First-principles data

CdGd3O (R-3m), under uniaxial strain of -1% in the [0001] direction by HISS → maximum spin magnetic moment on a single atom 7.080 Bohr magnetons
AgBC4N4 (P-43m), P = 1.5 GPa by vdW-DF-cx (remark: doubtful) → harmonic average of the effective mass of holes over crystal directions 3.506 m_e
Nb2ZrSeTe5 (P3m1), -1.2% isotropic strain within the (0001) plane by vdW-DF-cx → density of states within about 0.2 eV of the Fermi energy 0.673 states/eV per atom
LaFBr2 (R3m), using the LaFI2 cell parameters by HSE06+D3 (remark: doubtful: two programs disagree under rev-vdW-DF2) → computed energy gap 5.38 eV
L12 YAl3 by LDA → density of states within about 0.2 eV of the Fermi energy 0.295 states/eV per atom, average electron speed at the Fermi level 8.291 10⁵ m/s
Pt2SnSi2 (P63/mmc) by r2SCAN → volume 17.6 Å^3/atom
Cu2NiAl3 (P4/mmm), using the Ru2NiAl3 cell parameters by optPBE-vdW → reflectivity at 589 nm 67.98 %, n at 589 nm 2.727, absorption index k at 589 nm 4.492, n at 193 nm 1.012, absorption index k at 193 nm 2.137
CoPt3 (P4/mmm) by EAM (force field) → bulk modulus K 264 GPa
C6H12N2S4 (P-1), P = 1 GPa by MACE-MPA-0+D3(BJ) (machine-learned potential) (remark: doubtful: it relaxed to a cell whose proportions differ from the given one's by over 8%) → volume 10.4 Å^3/atom
Cd2Sn2S3Te (Cm), using the Pb2Sn2S3Te cell parameters by PBEsol → strong-absorption onset (α = 10 μm⁻¹) 1.262 eV, reflectivity at 589 nm 43.87 %, n at 589 nm 3.712, absorption index k at 589 nm 2.062, n at 193 nm 1.305, absorption index k at 193 nm 1.695
Ca2Pt2Al (Immm) by r2SCAN → volume 21.3 Å^3/atom
CaCoNiSn2 (I-4m2) by PBEsol → Poisson's ratio from the Hill-averaged bulk and shear moduli 0.379, speed of sound (longitudinal, polycrystalline) 4.024 km s⁻¹, transverse wave speed cT in a polycrystalline solid 1.778 km s⁻¹, Debye temperature (elastic) 221.3 K
V2Pd2GeSi (Pmc21), using the Ta2Pd2GeSi cell parameters by PBEsol → speed of sound (longitudinal, polycrystalline) 4.952 km s⁻¹, transverse wave speed cT in a polycrystalline solid 2.393 km s⁻¹, Debye temperature (elastic) 323.8 K
Zr3W3C5 (Cm), -2% isotropic strain within the (001) plane by r2SCAN → longest C–neighbour distance in the first coordination sphere 2.333 Å, strain along the (001) plane normal 1.392 %
MgTaCo2 (Fm-3m), using the MgZrCo2 cell parameters by r2SCAN → density of states within about 0.2 eV of the Fermi energy 0.371 states/eV per atom, average electron speed at the Fermi level 4.347 10⁵ m/s, spin polarization near the Fermi level 79.61 %, arithmetic mean of the Voigt and Reuss shear moduli 84.14 GPa, Young's modulus E in the Hill approximation 207.4 GPa, elastic stiffness constant C11 227.1 GPa
V2TiWS8 (Pmm2) by r²SCAN+D3(BJ) → magnetic moment 0.15 Bohr magnetons per atom
C12Cl8N4O2 (C2/m) by HSE06+D3(BJ) → computed energy gap 2.00 eV
Cu2CdSnTe4 (P1) by PBEsol (remark: doubtful: it relaxed to a cell whose proportions differ from the given one's by over 8%) → density of states within about 0.4 eV of the Fermi energy 0.327 states/eV per atom, energy relative to the I-42m ordering 44.30 meV/atom
VNb9 (P4/mmm) by MACE-MPA-0 (machine-learned potential) → volume 17.8 Å^3/atom
α-quartz GeO2, under uniaxial strain of -0.75% in the [1-100] direction by r2SCAN → volume 13.6 Å^3/atom [measured: unstrained GeO2 (P3121): volume = 13.54 Å³/atom (298 K, diffraction)]
In2CO (R-3m), +1.6% isotropic strain within the (0001) plane by r2SCAN → volume 15.2 Å^3/atom
SrAg2Te2 (I4/mmm) by MACE-MPA-0 (machine-learned potential) → Debye temperature (elastic) 127.1 K
AgAu2InSn2 (P-4m2) by SevenNet-0 (machine-learned potential) → ΔEf -0.16 eV per atom
KRhSe2 (R-3m), under uniaxial strain of +2% in the [0001] direction by DSH → computed energy gap 1.96 eV